When MgMoO₆RaSr in F4̄3m is calculated with PET-MAD-S 1.6 (machine-learned potential), the incompressibility is 125 GPa.
When AgCNO in Cmcm is calculated with DFT-LDA (remark: doubtful: it relaxed to a cell whose proportions differ from the given one's by over 8%), the atomic volume is 13.1 Å³ per atom.
We ran HSE on Fe₅Hf in F4̄3m (pressure: 2.5 GPa) (remark: without LO-TO splitting) and found that its highest Γ-point phonon frequency is 398 cm⁻¹.
We ran GGA-PBEsol on Al₂O₈PbSi₂ in P3̄ and found that its ΔHf is -2.70 eV per atom.
When ScRhPt2 in P4/mmm is calculated with DFT-LDA, the wavenumber of the lowest-lying optical phonon at the Brillouin zone centre (negative if imaginary) is 124.6 cm⁻¹.
We ran GGA-PBEsol on CdGa4P4Se in R3m (-0.5% uniaxial strain along [0001]) and found that its wavenumber of the lowest-lying optical phonon at the Brillouin zone centre (negative if imaginary) is 34.90 cm⁻¹.
We ran r²SCAN on AuYZr₂ in P4mm (in the YZr₂Ni lattice) and found that its resistivity–mean free path product in the basal plane is 12.42 10⁻¹⁶ Ω m² and its out-of-plane (c-axis) ρλ product is 15.91 10⁻¹⁶ Ω m².
We ran GGA-PBEsol on Al₃AsN₂ in I4̄m2 and found that its atomic volume is 13.7 Å³ per atom.
We ran BLYP+SOC on HfInLiPd in F4̄3m and found that its computed VBM–CBM gap is 0.42 eV.
When SbNS2F6 in C2/m (at 3 GPa) is calculated with HSE06+D3(BJ), the computed minimum direct energy gap is 3.337 eV.
In the lab, BeTe (F-43m) shows a smallest direct gap of 4.1 eV (zinc blende, 300 K, optical reflection). We ran DSH on B3 BeTe and found that its computed minimum direct energy gap is 4.744 eV.
In the lab, unstrained HgSe (F-43m) shows a volume of 28.07 Å³/atom (diffraction). We ran Stillinger-Weber (force field) on zinc-blende HgSe in F4̄3m (ε_biax = +1% in the (110) plane) and found that its atomic volume is 28.4 Å³ per atom.
We ran r²SCAN on Be2CdS2Se in Cmc21 and found that its hole effective mass mh* harmonically averaged over directions is 0.448 m_0.
We ran r²SCAN-L on BiGaS₃ in P2₁/m and found that its electron band mass is 0.47 m_0.
When As₂BaCaLi₂ in P3̄m1 is calculated with HSE, the unit-cell parameter a is 4.529 Å, the cell length c is 7.961 Å, the calculated density is 4.005 g cm⁻³, the mean nearest-neighbour (NN) spacing is 2.826 Å and the average bond length from As to its 3 closest atoms is 2.632 Å.
When Ca₂In₂O₅ in I4̄2m is calculated with GGA-PBEsol, the C13 is 108.6 GPa, the C33 is 183.5 GPa, the C44 is 47.48 GPa, the isotropic Poisson ratio (VRH) is 0.360, the polycrystalline longitudinal elastic wave velocity vl is 5.610 km s⁻¹ and the isotropic aggregate VS is 2.624 km s⁻¹.
We ran HSE03 on BaIrSiO6 in P312 (+2% uniaxial strain along [11-20]) (remark: doubtful) and found that its computed VBM–CBM gap is 0.70 eV.
When Au₅Nb in Cmmm is calculated with r²SCAN+rVV10, the average DOS within approximately ±0.2 eV of the Fermi level is 0.799 states/eV per atom.
We ran GGA-PBEsol on Se₈Sr₆Zr in Fm3̄m and found that its electron band mass is 0.64 m_0.
When AlSiTe3 in C2/m is calculated with r²SCAN+SOC (remark: doubtful: it includes the strain energy of another functional's geometry), the ΔHf is -0.32 eV per atom.
We ran GGA-PBEsol on Hg6S5Se in C2/m and found that its average DOS within approximately ±0.4 eV of the Fermi level is 0.404 states/eV per atom.
We ran DFT-LDA on AlCInZr₂ in P4/mmm and found that its atomic volume is 16.5 Å³ per atom.
We ran DFT-LDA on AgBr₅ClNa₂Tl in P1 (remark: doubtful: the gap is so narrow that the bands may be inverted) and found that its electron band mass is 0.37 m_0.
When BaCl₃S₃Sr₂Tl₃ in Cm is calculated with DFT-LDA (remark: doubtful: it includes the strain energy of another functional's geometry), the mixing enthalpy with respect to R3m SrTlSCl and R3m BaTlSCl is -1.493 meV per atom.